DFT results

| crystal | space group | case | measured | theory | result |
|---|---|---|---|---|---|
| Rb2CuRhBr6 | Fm-3m | - | - | HSEsol | magnetic moment per atom 0.00 μB per atom |
| VReBr<sub>6</sub> | P4<sub>2</sub>/m | - | - | r2SCAN+U+rVV10 | heat of formation -0.71 eV/atom |
| MgCo<sub>2</sub>NiC | P4/mmm | compare: mixture | - | DFT (LDA) | V<sub>LDA</sub> 10.12 A^3/atom; E<sub>f</sub> (LDA) -0.185 eV/atom; LDA max. site moment 0.00 μB |
| NaBa<sub>2</sub>Nb<sub>3</sub>O<sub>10</sub> | Amm2 | - | - | DFT-HSE06 | computed E<sub>g</sub> 2.19 eV |
| RbCuMnF<sub>6</sub> | P-1 | - | - | r2SCAN+U | heat of formation -2.50 eV/atom |
| Ruddlesden–Popper Rb<sub>2</sub>La<sub>2</sub>Ti<sub>3</sub>O<sub>10</sub> | - | - | - | DFT-r2SCAN | heat of formation -3.30 eV/atom |
| ferripyrophyllite (FeSi<sub>2</sub>O<sub>5</sub>(OH)) | P-1 | - | FeSi2O5(OH) (ferripyrophyllite, C2/m): density 2.99 g/cm³ (measured specific gravity) | r2SCAN+U | D<sub>calc</sub> 3.03 g/cm3; formation energy with respect to competing phases 21 meV atom⁻¹ |
| CdB<sub>2</sub>O<sub>3</sub>F<sub>2</sub> | P31m | - | - | DFT-HSE06 | computed smallest valence-to-conduction band separation at the same k-point 5.00 eV |
| RbMnBi | P4/nmm | - | ordered moment 4.24 μB (powder, for Mn, 4.2 K, neutron diffraction) | r2SCAN+rVV10 | highest magnetic moment on any atom 4.37 μB; saturation magnetization 0.00 T; energetic preference for ferromagnetism over the lowest-lying alternative ordering -221 meV per magnetic atom |
| ZnPtF<sub>6</sub> | R-3 | - | - | DFT-PBE | magnetic moment per atom 0.00 μB per atom |
| Li<sub>2</sub>BeO<sub>2</sub> | P3<sub>2</sub>21 | - | - | DFT-r2SCAN | volume 7.6 A^3/atom |
| VTeSe | P3m1 | double counting: fixed, kelvin: 600 | - | PBEsol+DMFT at 600 K with a fixed double counting | magnetic-ion share of the DMFT DOS at the gap edge where that share is smaller (0 if gapless or if a wide band sets the gap) 0.0 % |